We ran r2SCAN on the (100) surface of Mn2AlSi (I4/mmm) (3.7 Å film) and found that its largest spin moment on one atom is 3.638 μB.
When the (11-20) surface of RbGaPH (P3m1) (3.9 Å film) is calculated with r2SCAN, the surface energy is 0.4 J/m2.
When Br substituting for Se (site 1 of 3) in Pt2SSe3 (P3m1) (3.7% Br) is calculated with rev-vdW-DF2, the density of states within about 0.4 eV of the Fermi level is 0.312 states/eV per atom.
We ran AM05 on a (010) slab of Mo1 Ta3 W2 (Cmmm, No. 65) (t_film = 6.8 Å) and found that its density of states within about 0.2 eV of the Fermi level is 1.004 states/eV per atom.
We ran PBEsol on AgHg2AlTe4 (I-42m) and found that its elastic constant C33 is 56.49 GPa, its elastic constant C44 is 21.92 GPa and its Poisson's ratio (Hill average) is 0.347.
When a (110) slab of B2 Hf2 In1 (Cmmm, No. 65) (t_film = 6.1 Å) is calculated with HSE06 (remark: doubtful: it includes the strain energy of another functional's geometry), the surface energy is 2.4 J/m2.
We ran HSE06 on Mg1 Rh1 Zr2 (P4mm, No. 99) and found that its density of states within about 0.4 eV of the Fermi level is 0.413 states/eV per atom.
We ran HSE12s on Zn6S5Te (R3) and found that its theoretical widest gap near the Fermi level is 2.988 eV and its theoretical gap between filled and empty levels is 2.988 eV.
When a (100) slab of Ba1 P2 Rh1 Ru1 (I-4m2, No. 119) (t_film = 4.0 Å) is calculated with r2SCAN, the mean distance to the nearest neighbour is 2.452 Å, the distance between the film's outermost nuclei is 3.116 Å and the shortest distance between two atoms is 2.237 Å.
When Cl1 Hf1 Se2 Tl1 (P21/m, No. 11) is calculated with BLYP, the theoretical widest gap near the Fermi level is 1.111 eV and the theoretical gap between filled and empty levels is 1.111 eV.
When a neutral Se monovacancy (V_Se) (site 1 of 3) in a sheet of Ga5 In1 Se3 Te3 (supercell size: 36 atoms) is calculated with PBEsol (remark: doubtful), the ionization potential is 5.1 eV.
We ran LDA on B2 Pt3 (R-3c, No. 167) and found that its density of states within about 0.4 eV of the Fermi level is 0.147 states/eV per atom.
We ran r2SCAN on a (10-10) slab of V2 W1 (P63/mmc, No. 194) (t_film = 4.2 Å) and found that its mean distance to the nearest neighbour is 2.463 Å, its distance between the film's outermost nuclei is 2.812 Å and its shortest distance between two atoms is 2.315 Å.
We ran HSE06 on the (11-20) surface of RbHgTlCl6 (P312) (10.2 Å film) and found that its theoretical band gap is 3.4 eV.
When a neutral Ni monovacancy (V_Ni) (next to 2 Ca and 10 Ni) in Ca1 Ni8 (I4/mmm, No. 139) (27-atom supercell, Ca-rich conditions) is calculated with PBEsol, the formation energy is 0.8 eV.
When Pt6 W1 Zn1 (P4/mmm, No. 123) is calculated with HSE06, the density of states within about 0.4 eV of the Fermi level is 0.374 states/eV per atom.
When molybdenum digermanide (MoGe2) (P6222, No. 180) is calculated with PBEsol, the volume is 15 Å³/atom. Measurements on MoGe2 (Pnma) find a volume of 15.65 Å³/atom (diffraction).
When a (100) slab of As3 Ga5 Sb2 (I-4m2, No. 119) (t_film = 4.1 Å) is calculated with HSE06, the mean distance to the nearest neighbour is 2.453 Å, the distance between the film's outermost nuclei is 3.238 Å and the shortest distance between two atoms is 2.393 Å.
When Mg1 Pt2 Sc2 (P4/mbm, No. 127) is calculated with PBEsol (remark: doubtful), the density of states within about 0.2 eV of the Fermi level is 0.838 states/eV per atom.
When Co1 Pd5 (Cmmm, No. 65) is calculated with LDA, the magnetic moment is 0.6 μB/atom.
We ran LDA on YIr2O6 (P-31m) (remark: not the ground state) and found that its magnetic moment is 0.0 μB/atom.
When a two-dimensional crystal of Ga1 In1 Se3 (Cmc21, No. 36) (1L nanosheet) is calculated with HSEsol, the electron effective mass is 0.25 m_e.
We ran r2SCAN on the (10-11) surface of Po (R-3m) (13.1 Å film) and found that its work function is 4.7 eV.
We ran BLYP on Ba1 O3 Pd1 (P63mc, No. 186) and found that its bulk modulus is 64 GPa.
When a neutral O monovacancy (V_O) in As1 K1 O6 Se1 (P312, No. 149) (supercell size: 27 atoms) is calculated with r2SCAN, the theoretical widest gap near the Fermi level is 2.807 eV and the theoretical gap between filled and empty levels is 2.807 eV.
We ran AM05 on a vanadium-on-Sn substitution in NiAs-type SnCu (1 of 16 replaced) (remark: doubtful: it includes the strain energy of another functional's geometry) and found that its substitution energy is 2.0 eV.
We ran r2SCAN on a neutral S vacancy in Nb2SSe3 (P-6m2) (36-atom cell, from the pure elements) (remark: doubtful: it includes the strain energy of another functional's geometry) and found that its formation energy is 2.1 eV.
We ran HLE17 on a neutral Cl monovacancy (V_Cl) in Au1 Cl1 Rb2 (R-3m, No. 166) (supercell size: 28 atoms) and found that its largest spin moment on one atom is 0.009 μB.
We ran r2SCAN on Ag12 Al1 Ga1 In2 (I4/mmm, No. 139) and found that its reflectance at 589 nm is 84.13 %, its refractive index at 589 nm is 0.861 and its extinction coefficient at 193 nm is 1.460.
We ran HSE06 on Ti substituting for Nb (next to 9 Nb and 5 Ta) in Ta2Nb5 (C2/m) (1 in 20) and found that its substitution energy is 0.2 eV.
When a Sb-on-Zn substitution (Sb_Zn) (site 2 of 2) in monoclinic zinc diarsenide (1 of 8 replaced) is calculated with PBEsol (remark: doubtful), the substitution energy is 1.7 eV.
When a two-dimensional crystal of Re2 S1 Te3 (P-1, No. 2) (1L nanosheet) is calculated with rVV10 (remark: doubtful: two programs disagree under rVV10), the hole mass (harmonic mean over directions) is 1.129 m_e.